Task: estimate the HSE06 result for Li2GeF6 (space group P-31m).
Answer: calculated Eg 8.84 eV

Q: What does mBEEF give for YMnSi (space group P4/nmm)?
A: The magnetic moment per atom is 0.66 Bohr magnetons per atom.

Q: What does PBEsol give for AlInGa4P4Sb2 (space group C2)?
A: The bulk elastic modulus is 68 GPa.

Q: What does r2SCAN+rVV10 give for Ca2LaBiO6 (space group R-3) (remark: doubtful)?
A: The me* is 0.94 mₑ.

Q: What does LDA give for c-boron nitride (under uniaxial strain of +2% in the [001] direction, other dimensions fixed)?
A: The elastic strain energy is 5.800 meV/atom and the uniaxial stress σ (positive in tension) is 16.04 GPa.

Q: What does r2SCAN give for Ti2IrSi2 (space group Immm)?
A: The λep is 0.688 and the electronic mean free path at T = 300 K is 2.641 nm.

Task: estimate the r2SCAN+D4 result for AlInS2Se (space group Cc) (remark: doubtful: it includes the strain energy of another functional's geometry).
Answer: excess enthalpy over a mechanical mixture of I41md In2S2Se and I41md Al2S2Se -3.753 meV/atom

Q: What does rVV10 give for rock-salt lead selenide?
A: The crystal density is 7.775 g/cm³, the mean nearest-neighbour (NN) spacing is 3.126 angstrom, the unit-cell parameter a is 6.253 angstrom and the average of the 3 shortest interatomic distances from the Pb site is 3.126 angstrom.
Measurements on it find a density of 8.15 g/cm³ (cubic) and a = 6.147 Å (300 K).

Q: What does r2SCAN give for MgZr3N (space group Pmmm)?
A: The unit-cell parameter a is 3.330 angstrom, the unit cell dimension b is 4.427 angstrom, the lattice parameter c is 6.490 angstrom, the crystal density is 5.416 g/cm³, the mean nearest-neighbour (NN) spacing is 2.435 angstrom and the shortest Zr nearest-neighbour distance is 2.213 angstrom.

Task: estimate the SevenNet-l3i5 (machine-learned potential) result for Pb2Sn3HgS6 (space group Cm).
Answer: E_f -0.39 eV/atom

Task: estimate the BEEF-vdW result for CdI2-type silicon disulfide (-0.5% [11-20] uniaxial strain).
Answer: elastic strain energy 0.305 meV/atom and uniaxial stress σ (positive in tension) -0.901 GPa

Q: What does PBEsol+D3(BJ) give for Al2Ga2SnSb2Te (space group C2)?
A: The excess enthalpy over a mechanical mixture of I-42m Ga4SnSb2Te and I-42m Al4SnSb2Te is 1.388 meV/atom.

Task: estimate the TPSS result for ordered Sc0.5In0.5N (space group Pmmn).
Answer: calculated Eg 1.73 eV

Task: estimate the MACE-MPA-0 (machine-learned potential) result for PbZn3TeSe3 (space group Pm).
Answer: volume 28.4 Å³ per atom

Q: What does r2SCAN+D3(BJ) give for As4Te3SeCl4 (space group P1)?
A: The bulk elastic modulus is 18 GPa.

Task: estimate the GFN1-xTB (tight binding) result for Al7NP3As3 (space group R3m).
Answer: volume 20.2 Å³ per atom

Q: What does r2SCAN give for Hf4Ga2CN (space group P-3m1) (constrained to the Ti4Ga2CN lattice)?
A: The average DOS within approximately ±0.2 eV of the Fermi level is 0.300 states/eV per atom.

Task: estimate the r2SCAN result for Rb2SeCl4IBr (space group I4mm) (+2.4% (110) biaxial strain).
Answer: unit-cell parameter a 7.503 angstrom, lattice parameter c 10.51 angstrom, crystal density 3.362 g/cm³, mean nearest-neighbour (NN) spacing 2.763 angstrom, shortest Se nearest-neighbour distance 2.419 angstrom and longest Se bond length in the first coordination shell 2.773 angstrom

Task: estimate the PBEsol result for YSc6GaN8 (space group Cmmm).
Answer: bulk elastic modulus 205 GPa

Task: estimate the PBEsol result for Ba2SrMg6N6 (space group P-31m).
Answer: bulk elastic modulus 94 GPa

Task: estimate the PBEsol result for CaLaPt2Zn2 (space group P-3m1) (on the lattice of SrLaPt2Zn2).
Answer: mean nearest-neighbour (NN) spacing 2.757 angstrom and average of the 12 shortest interatomic distances from the Ca site 3.232 angstrom

Q: What does r2SCAN+SOC give for ZrAg5Ga (space group P4/mmm)?
A: The calculated Eg is 0.00 eV.

Task: estimate the r2SCANh result for indium phosphide (space group Cmc21).
Answer: calculated Eg 1.53 eV
Experiment gives InP (phase not stated) a band gap of 1.35 eV (p-type layer).

Q: What does PBEsol give for two-layer pseudowollastonite (calcium metasilicate) (+1.2% [001] uniaxial strain)?
A: The volume is 13.2 Å³ per atom.
In experiments on unstrained CaSiO3 (C2/c), the volume is 13.27 Å³/atom (diffraction).

Task: estimate the HSE06+D3(BJ) result for Ti2MoS5Se (space group Cm).
Answer: average DOS within approximately ±0.2 eV of the Fermi level 0.199 states/eV per atom

Task: estimate the r2SCAN result for Pt4Al3Ge (space group Pm) (remark: doubtful: the cell and its end members may not have kept one structure).
Answer: excess enthalpy over a mechanical mixture of Pnma PtGe and Pnma PtAl -11.68 meV/atom

Q: What does PET-OMAD-S (machine-learned potential) give for SrAuCuSi2 (space group I-4m2) (-1.6% [001] uniaxial strain) (remark: without LO-TO splitting)?
A: The ω_max(Γ) is 395 1/cm.

Task: estimate the MACE-MPA-0 (machine-learned potential) result for La4PdAg3 (space group P4/mmm).
Answer: bulk elastic modulus 50 GPa

Task: estimate the rVV10 result for SNF (space group P-421c) (remark: without LO-TO splitting).
Answer: ω_max(Γ) 1093 1/cm

Q: What does PBEsol give for In2PAs (space group P21/m)?
A: The modulus of rigidity (Hill average) is 28.09 GPa, the Young's modulus (Voigt–Reuss–Hill average) is 72.03 GPa, the polycrystalline Poisson's ratio ν (Hill average) is 0.282, the calculated Vickers hardness (empirical relation) is 4.242 GPa and the polycrystalline P-wave velocity is 4.238 km s⁻¹.

Task: estimate the r2SCAN result for Nb3C2 (space group R3m) (constrained to the Zr3C2 lattice).
Answer: ρ0 × λ (∥ c) 17.03 10⁻¹⁶ Ω m²

Task: estimate the PBEsol result for RbLuIn2I6 (space group R3) (remark: without LO-TO splitting).
Answer: ω_max(Γ) 125 1/cm